Calculated properties

| Compound | Space group | Case | experiment | Method | Volume [Å³ per atom] |
|---|---|---|---|---|---|
| Au6LiAg | Cmmm, #65 | - | - | mBEEF | 16.4 |
| antiperovskite Mn4N | Pm-3m | - | volume 11.57 Å³/atom (diffraction) | MACE-MPA-0 (machine-learned potential) | 10.4 |
| InAl4P3As2 | R3m | at 1.5 GPa | - | GFN1-xTB (tight binding) | 22.0 |
| ordered SrMgSi0.5Ge0.5 | P4mm, #99 | - | - | optB88-vdW | 26.4 |